hybrid DFT (HSE06) gives monoclinic NaRuO(AsO4) (C2/c, #15) a theoretical band gap of 2.20 eV.
hybrid DFT (HSE06) predicts that cubic antiperovskite Ba3SbN (Pm-3m, #221) has a theoretical band gap of 0.49 eV.
hybrid DFT (HSE06) gives triclinic Na2AgMnCl6 (P1, #1) a theoretical band gap of 0.00 eV.
hybrid DFT (HSE06) gives orthorhombic BaSr2H6 (Immm, #71) a theoretical band gap of 1.93 eV.
hybrid DFT (HSE06) gives triclinic C5H7N5O6 (P-1, #2) a theoretical band gap of 4.23 eV.
hybrid DFT (HSE06) predicts that PbAlF5 (I4/m) has a theoretical band gap of 6.82 eV.
DFT (r2SCAN) predicts that tetragonal Ti4RhZn (P4/mmm, #123) has a theoretical band gap of 0.00 eV.
hybrid DFT (HSE06) gives spinel Rb2Hg(CN)4 a theoretical band gap of 7.44 eV.
hybrid DFT (HSE06) predicts that Ta2Se3 (P21/m) has a theoretical band gap of 0.00 eV.
hybrid DFT (HSE06) gives orthorhombic Y4N3F (Cmmm, #65) a theoretical band gap of 0.00 eV.
DFT (r2SCAN) predicts that triclinic Ag2PbCuF8 (P-1, #2) has a theoretical band gap of 0.36 eV.
hybrid DFT (HSE06) gives orthorhombic RbAlF4 (rubidium tetrafluoroaluminate) (Pmmn, #59) a theoretical band gap of 9.58 eV.
hybrid DFT (HSE06) predicts that RbIrSe2 (P-3m1) has a theoretical band gap of 2.00 eV.
DFT (r2SCAN) predicts that monoclinic TaVSi4 (P2, #3) has a theoretical band gap of 0.00 eV.
hybrid DFT (HSE06) gives C14H11BrClNO (P-1) a theoretical band gap of 2.92 eV.
DFT (r2SCAN) gives hexagonal Hf2Zr6Fe (P-62m, #189) a theoretical band gap of 0.00 eV.
hybrid DFT (HSE06) predicts that monoclinic Tl3DyBi2S6 (C2/m, #12) (remark: 4f levels left out) has a theoretical band gap of 1.50 eV.
DFT (r2SCAN) gives orthorhombic PdGa3 (Cmcm, #63) a theoretical band gap of 0.00 eV.
hybrid DFT (HSE06) predicts that monoclinic CrSbSe3 (chromium antimony triselenide) (P21/m, #11) has a theoretical band gap of 0.42 eV. Experiment gives CrSbSe3 (Pnma) a band gap of 0.7 eV (polycrystal, resistivity against temperature).
DFT (r2SCAN) predicts that orthorhombic La3ZnSn2 (Pnma, #62) has a theoretical band gap of 0.00 eV.
hybrid DFT (HSE06) predicts that monoclinic C10H8O6Zn (C2/c, #15) has a theoretical band gap of 3.40 eV.
DFT (r2SCAN) predicts that hexagonal Y3Mg3PtCuGa (P-6, #174) has a theoretical band gap of 0.00 eV.
r2SCAN+rVV10 gives AuGaTe2 (Ibam) a theoretical band gap of 0.00 eV.
DFT (r2SCAN) gives Ta2NbW5 (I4/mmm) a theoretical band gap of 0.00 eV.